Simulation summary

We ran r²SCAN on Ag2FeSnS4 (space group I-4) and found that its Debye sound velocity is 2.06 km/s, its highest acoustic velocity v$_{max}$ over all propagation directions is 4.41 km/s, its speed of the slowest acoustic mode in its slowest direction is 1.39 km/s, its Z$_{ac}$ (polycrystalline) is 19.6 MRayl and its Cahill–Watson–Pohl κ$_{L}$,min at T = 300 K is 0.51 W/m-K. We ran r²SCAN on La2MgPdO6 (space group P21/c) and found that its Debye sound velocity is 3.72 km/s, its highest acoustic velocity v$_{max}$ over all propagation directions is 6.45 km/s, its speed of the slowest acoustic mode in its slowest direction is 2.83 km/s, its Z$_{ac}$ (polycrystalline) is 41.5 MRayl and its Cahill–Watson–Pohl κ$_{L}$,min at T = 300 K is 1.13 W/m-K. We ran r²SCAN on Ta$_{12}$MoO$_{33}$ (space group #5) and found that its Debye sound velocity is 3.60 km/s, its highest acoustic velocity v$_{max}$ over all propagation directions is 7.32 km/s, its speed of the slowest acoustic mode in its slowest direction is 2.64 km/s, its Z$_{ac}$ (polycrystalline) is 46.4 MRayl and its Cahill–Watson–Pohl κ$_{L}$,min at T = 300 K is 1.06 W/m-K. We ran r²SCAN on thorium oxysulfide (space group #129) and found that its Debye sound velocity is 3.12 km/s, its highest acoustic velocity v$_{max}$ over all propagation directions is 5.42 km/s, its speed of the slowest acoustic mode in its slowest direction is 2.53 km/s, its Z$_{ac}$ (polycrystalline) is 45.1 MRayl and its Cahill–Watson–Pohl κ$_{L}$,min at T = 300 K is 0.80 W/m-K. We ran r²SCAN on AlSiCN (space group #156) and found that its Debye sound velocity is 7.67 km/s, its highest acoustic velocity v$_{max}$ over all propagation directions is 12.04 km/s, its speed of the slowest acoustic mode in its slowest direction is 6.23 km/s, its Z$_{ac}$ (polycrystalline) is 37.2 MRayl and its Cahill–Watson–Pohl κ$_{L}$,min at T = 300 K is 1.69 W/m-K. When HfSiO4 (space group I41/amd) is calculated with r²SCAN, the Debye sound velocity is 4.47 km/s, the highest acoustic velocity v$_{max}$ over all propagation directions is 8.49 km/s, the speed of the slowest acoustic mode in its slowest direction is 2.78 km/s, the Z$_{ac}$ (polycrystalline) is 52.0 MRayl and the Cahill–Watson–Pohl κ$_{L}$,min at T = 300 K is 1.37 W/m-K. We ran r²SCAN on CsCuO2 (space group Cmcm) and found that its Debye sound velocity is 1.67 km/s, its highest acoustic velocity v$_{max}$ over all propagation directions is 6.04 km/s, its speed of the slowest acoustic mode in its slowest direction is 1.21 km/s, its Z$_{ac}$ (polycrystalline) is 15.0 MRayl and its Cahill–Watson–Pohl κ$_{L}$,min at T = 300 K is 0.47 W/m-K. We ran r²SCAN+rVV10 on Ga4GeSb2Te (space group I-42m) and found that its Debye sound velocity is 2.75 km/s, its highest acoustic velocity v$_{max}$ over all propagation directions is 4.50 km/s, its speed of the slowest acoustic mode in its slowest direction is 2.08 km/s, its Z$_{ac}$ (polycrystalline) is 23.3 MRayl and its Cahill–Watson–Pohl κ$_{L}$,min at T = 300 K is 0.54 W/m-K. We ran r²SCAN+U on vanadium monoxide (space group #59) and found that its Debye sound velocity is 4.69 km/s, its highest acoustic velocity v$_{max}$ over all propagation directions is 9.05 km/s, its speed of the slowest acoustic mode in its slowest direction is 3.33 km/s, its Z$_{ac}$ (polycrystalline) is 42.1 MRayl and its Cahill–Watson–Pohl κ$_{L}$,min at T = 300 K is 1.47 W/m-K. We ran r²SCAN on α-alumina and found that its Debye sound velocity is 7.11 km/s, its highest acoustic velocity v$_{max}$ over all propagation directions is 11.31 km/s, its speed of the slowest acoustic mode in its slowest direction is 5.83 km/s, its Z$_{ac}$ (polycrystalline) is 43.6 MRayl and its Cahill–Watson–Pohl κ$_{L}$,min at T = 300 K is 1.80 W/m-K. We ran r²SCAN on CuHg2AlTe4 (space group Pmn21) and found that its Debye sound velocity is 1.86 km/s, its highest acoustic velocity v$_{max}$ over all propagation directions is 3.68 km/s, its speed of the slowest acoustic mode in its slowest direction is 1.53 km/s, its Z$_{ac}$ (polycrystalline) is 21.8 MRayl and its Cahill–Watson–Pohl κ$_{L}$,min at T = 300 K is 0.36 W/m-K. We ran r²SCAN on MgTe (space group F-43m) and found that its Debye sound velocity is 2.13 km/s, its highest acoustic velocity v$_{max}$ over all propagation directions is 4.11 km/s, its speed of the slowest acoustic mode in its slowest direction is 1.48 km/s, its Z$_{ac}$ (polycrystalline) is 14.4 MRayl and its Cahill–Watson–Pohl κ$_{L}$,min at T = 300 K is 0.39 W/m-K. When CuTaO$_{3}$ (space group #12) is calculated with r²SCAN+U, the Debye sound velocity is 2.16 km/s, the highest acoustic velocity v$_{max}$ over all propagation directions is 6.45 km/s, the speed of the slowest acoustic mode in its slowest direction is 1.42 km/s, the Z$_{ac}$ (polycrystalline) is 27.1 MRayl and the Cahill–Watson–Pohl κ$_{L}$,min at T = 300 K is 0.73 W/m-K. When Al2SbP (space group I-42d) is calculated with r²SCAN+rVV10, the Debye sound velocity is 3.75 km/s, the highest acoustic velocity v$_{max}$ over all propagation directions is 6.37 km/s, the speed of the slowest acoustic mode in its slowest direction is 2.80 km/s, the Z$_{ac}$ (polycrystalline) is 21.1 MRayl and the Cahill–Watson–Pohl κ$_{L}$,min at T = 300 K is 0.76 W/m-K. When PbGe2O6 (space group P-31m) is calculated with r²SCAN, the Debye sound velocity is 3.97 km/s, the highest acoustic velocity v$_{max}$ over all propagation directions is 6.91 km/s, the speed of the slowest acoustic mode in its slowest direction is 3.31 km/s, the Z$_{ac}$ (polycrystalline) is 49.5 MRayl and the Cahill–Watson–Pohl κ$_{L}$,min at T = 300 K is 1.27 W/m-K. When NiAsO$_{3}$ (space group #1) is calculated with r²SCAN, the Debye sound velocity is 3.39 km/s, the highest acoustic velocity v$_{max}$ over all propagation directions is 7.33 km/s, the speed of the slowest acoustic mode in its slowest direction is 2.55 km/s, the Z$_{ac}$ (polycrystalline) is 29.0 MRayl and the Cahill–Watson–Pohl κ$_{L}$,min at T = 300 K is 1.10 W/m-K. When CaNb2O4 (space group Pbcm) is calculated with r²SCAN, the Debye sound velocity is 4.34 km/s, the highest acoustic velocity v$_{max}$ over all propagation directions is 8.37 km/s, the speed of the slowest acoustic mode in its slowest direction is 2.51 km/s, the Z$_{ac}$ (polycrystalline) is 39.4 MRayl and the Cahill–Watson–Pohl κ$_{L}$,min at T = 300 K is 1.25 W/m-K. We ran r²SCAN on CNAS (Ca$_{3}$Al$_{3}$NbSi$_{2}$O$_{14}$) and found that its Debye sound velocity is 4.23 km/s, its highest acoustic velocity v$_{max}$ over all propagation directions is 8.29 km/s, its speed of the slowest acoustic mode in its slowest direction is 3.55 km/s, its Z$_{ac}$ (polycrystalline) is 25.1 MRayl and its Cahill–Watson–Pohl κ$_{L}$,min at T = 300 K is 1.26 W/m-K. We ran r²SCAN on CuIn$_{3}$Se$_{5}$ (space group #1) and found that its Debye sound velocity is 2.00 km/s, its highest acoustic velocity v$_{max}$ over all propagation directions is 3.62 km/s, its speed of the slowest acoustic mode in its slowest direction is 1.37 km/s, its Z$_{ac}$ (polycrystalline) is 17.7 MRayl and its Cahill–Watson–Pohl κ$_{L}$,min at T = 300 K is 0.41 W/m-K. We ran r²SCAN on Na6MgCl8 (space group Fm-3m) and found that its Debye sound velocity is 2.94 km/s, its highest acoustic velocity v$_{max}$ over all propagation directions is 4.80 km/s, its speed of the slowest acoustic mode in its slowest direction is 2.46 km/s, its Z$_{ac}$ (polycrystalline) is 9.7 MRayl and its Cahill–Watson–Pohl κ$_{L}$,min at T = 300 K is 0.63 W/m-K. When 3C-aluminum nitride is calculated with r²SCAN, the Debye sound velocity is 6.92 km/s, the highest acoustic velocity v$_{max}$ over all propagation directions is 12.03 km/s, the speed of the slowest acoustic mode in its slowest direction is 4.73 km/s, the Z$_{ac}$ (polycrystalline) is 35.5 MRayl and the Cahill–Watson–Pohl κ$_{L}$,min at T = 300 K is 1.66 W/m-K. When AlN (P63mc) is measured, the mean speed of sound is 7.092 km/s (single crystal, average of measured single-crystal elastic constants). We ran r²SCAN on Al2Si2O7 (space group C2/c) and found that its Debye sound velocity is 5.77 km/s, its highest acoustic velocity v$_{max}$ over all propagation directions is 10.40 km/s, its speed of the slowest acoustic mode in its slowest direction is 4.49 km/s, its Z$_{ac}$ (polycrystalline) is 29.0 MRayl and its Cahill–Watson–Pohl κ$_{L}$,min at T = 300 K is 1.56 W/m-K. When HgCdSeS (space group #160) is calculated with r²SCAN, the Debye sound velocity is 1.71 km/s, the highest acoustic velocity v$_{max}$ over all propagation directions is 3.65 km/s, the speed of the slowest acoustic mode in its slowest direction is 1.13 km/s, the Z$_{ac}$ (polycrystalline) is 21.9 MRayl and the Cahill–Watson–Pohl κ$_{L}$,min at T = 300 K is 0.38 W/m-K. When BaAs (space group #189) is calculated with r²SCAN, the Debye sound velocity is 2.14 km/s, the highest acoustic velocity v$_{max}$ over all propagation directions is 3.60 km/s, the speed of the slowest acoustic mode in its slowest direction is 1.75 km/s, the Z$_{ac}$ (polycrystalline) is 17.0 MRayl and the Cahill–Watson–Pohl κ$_{L}$,min at T = 300 K is 0.36 W/m-K. When InAlO$_{3}$ (space group #194) is calculated with r²SCAN, the Debye sound velocity is 4.59 km/s, the highest acoustic velocity v$_{max}$ over all propagation directions is 7.91 km/s, the speed of the slowest acoustic mode in its slowest direction is 3.70 km/s, the Z$_{ac}$ (polycrystalline) is 44.4 MRayl and the Cahill–Watson–Pohl κ$_{L}$,min at T = 300 K is 1.38 W/m-K. When Ca2Mn3O8 (space group C2/m) is calculated with r²SCAN+U, the Debye sound velocity is 4.40 km/s, the highest acoustic velocity v$_{max}$ over all propagation directions is 8.10 km/s, the speed of the slowest acoustic mode in its slowest direction is 2.87 km/s, the Z$_{ac}$ (polycrystalline) is 30.8 MRayl and the Cahill–Watson–Pohl κ$_{L}$,min at T = 300 K is 1.31 W/m-K. We ran r²SCAN on sodium orthogermanate (space group #2) and found that its Debye sound velocity is 3.53 km/s, its highest acoustic velocity v$_{max}$ over all propagation directions is 6.17 km/s, its speed of the slowest acoustic mode in its slowest direction is 2.62 km/s, its Z$_{ac}$ (polycrystalline) is 18.0 MRayl and its Cahill–Watson–Pohl κ$_{L}$,min at T = 300 K is 1.03 W/m-K. We ran r²SCAN on MgHg$_{2}$CdS$_{4}$ (space group #121) and found that its Debye sound velocity is 1.92 km/s, its highest acoustic velocity v$_{max}$ over all propagation directions is 4.08 km/s, its speed of the slowest acoustic mode in its slowest direction is 1.27 km/s, its Z$_{ac}$ (polycrystalline) is 21.2 MRayl and its Cahill–Watson–Pohl κ$_{L}$,min at T = 300 K is 0.45 W/m-K. We ran r²SCAN on Zn2GeO4 (space group R-3) and found that its Debye sound velocity is 2.78 km/s, its highest acoustic velocity v$_{max}$ over all propagation directions is 6.87 km/s, its speed of the slowest acoustic mode in its slowest direction is 2.24 km/s, its Z$_{ac}$ (polycrystalline) is 27.8 MRayl and its Cahill–Watson–Pohl κ$_{L}$,min at T = 300 K is 0.93 W/m-K. We ran r²SCAN on Ba3InN (space group C2/m) (remark: metallic, and in good metals electrons carry most of the heat) and found that its Debye sound velocity is 1.24 km/s, its highest acoustic velocity v$_{max}$ over all propagation directions is 3.58 km/s, its speed of the slowest acoustic mode in its slowest direction is 0.60 km/s, its Z$_{ac}$ (polycrystalline) is 12.1 MRayl and its Cahill–Watson–Pohl κ$_{L}$,min at T = 300 K is 0.24 W/m-K. We ran r²SCAN+U on LiVOF$_{3}$ (space group #4) and found that its Debye sound velocity is 3.34 km/s, its highest acoustic velocity v$_{max}$ over all propagation directions is 6.54 km/s, its speed of the slowest acoustic mode in its slowest direction is 2.14 km/s, its Z$_{ac}$ (polycrystalline) is 16.3 MRayl and its Cahill–Watson–Pohl κ$_{L}$,min at T = 300 K is 1.09 W/m-K. We ran r²SCAN on BaH(OH) (space group #129) and found that its Debye sound velocity is 2.53 km/s, its highest acoustic velocity v$_{max}$ over all propagation directions is 5.04 km/s, its speed of the slowest acoustic mode in its slowest direction is 1.82 km/s, its Z$_{ac}$ (polycrystalline) is 19.1 MRayl and its Cahill–Watson–Pohl κ$_{L}$,min at T = 300 K is 0.78 W/m-K.